DFT results

* Ca3PtIn3Si2 [P-62m]: r²SCAN (remark: metallic, and in good metals electrons carry most of the heat) bulk over shear modulus 1.51, longitudinal sound speed 4.71 km/s, transverse sound speed 2.79 km/s, mean sound speed 3.09 km/s, Debye temperature 326 K, minimum lattice thermal conductivity 0.72 W/(m K)
* La4SiSI2 [P2/m]: r2SCAN+rVV10 volume 31.3 Å³/atom
* monoclinic FeCd2Na3O6 [No. 12]: r2SCAN+U electron effective mass 4.10 m_e
* monoclinic SnSr2F8 [No. 12]: r²SCAN hole mass (along c) 1.0 m_e
* monoclinic CeLa2Rb3O6 [No. 12]: HSE06 calculated least direct gap 2.43 eV
* cubic Fe4ZrHf [No. 216]: r²SCAN interband ε2 (3 eV) 14, interband ε2 (5 eV) 9.3
* trigonal SnIn2Ag [No. 164]: r²SCAN unscreened plasma energy of free electrons 7.45 eV, least unscreened plasma energy over polarisations 7.15 eV, lowest plasmon 11.21 eV, plasmonic quality −ε1/ε2 at 633 nm 1.7, sunlight absorbed by an opaque piece 17 %, daylight through a 10 nm film 21 %
* orthorhombic AlNi2Ca [No. 59]: r²SCAN resistivity times mean free path along worst axis 53.1 ×10⁻¹⁶ Ω m²
* monoclinic LiKP2O6 [No. 15]: HSE06 calculated band gap 7.31 eV
* BiRhO3 [R3c]: HSE06 calculated least direct gap 2.36 eV, calculated band gap with spin-orbit coupling 1.83 eV, calculated least direct gap with spin-orbit coupling 2.33 eV [lab value: BiRhO3 (Pnma): band gap 1.3 eV (powder, diffuse reflectance)]
* cubic NbFr2Cl6 [No. 225]: r2SCAN+rVV10 volume 31.0 Å³/atom
* tetragonal Sn4ZnNi15 [No. 123]: r²SCAN mean Bader basin volume (Ni) 11.7 Å³, mean Bader basin volume (Zn) 10.6 Å³, mean Bader basin volume (Sn) 14.7 Å³
* orthorhombic Cu3Ni13 [No. 38]: r²SCAN electrons per atom (filled shells, Ni 3d) 8.8, band centre from the Fermi level (filled shells, Ni 3d) -2.22 eV, electrons per atom (filled shells, Cu 3d) 9.7, band centre from the Fermi level (filled shells, Cu 3d) -3.13 eV
* orthorhombic FeMn2Ge3 [No. 65]: r²SCAN site moments (Mn) 2.44 μB, site moments (Fe) 1.88 μB
* orthorhombic Ir2Ru3Nb3 [No. 47], 193Ir Mössbauer spectrum: r²SCAN isomer shift against Ir metal (Ir) 1.27 mm/s
* monoclinic PuYbBa2O6 [No. 12]: r²SCAN formation energy -3.27 eV/atom
* orthorhombic Al5Ir6Hf [No. 71]: r²SCAN formation energy -1.01 eV/atom
* tetragonal Cr14MoW [No. 123]: r²SCAN volume 13.2 Å³/atom
* triclinic C18H15NO2 [No. 2]: HSE06 calculated least direct gap 3.93 eV, calculated band gap with spin-orbit coupling 3.89 eV
* rhombohedral Al8LaCa3 [No. 160]: r²SCAN colour CIELAB (L*) 82, colour CIELAB (a*) -1, colour CIELAB (b*) 1, colour CIELAB (C*) 1
* La4GeBi [P21/m]: r²SCAN nearest neighbours (La–Ge) 3.06 Å, nearest neighbours (La–Bi) 3.37 Å
* cubic Pt2Y2S7 [No. 227]: r²SCAN calculated least direct gap 0.74 eV, calculated band gap with spin-orbit coupling 0.55 eV
* trigonal V2HfPbO8 [No. 164]: r2SCAN with spin–orbit coupling r2SCAN gap with the coupling 3.43 eV
* tetragonal NiLa4B14 [No. 128]: r²SCAN reflectance (450 nm) 34 %, reflectance (550 nm) 38 %, reflectance (633 nm) 42 %, reflectance (650 nm) 43 %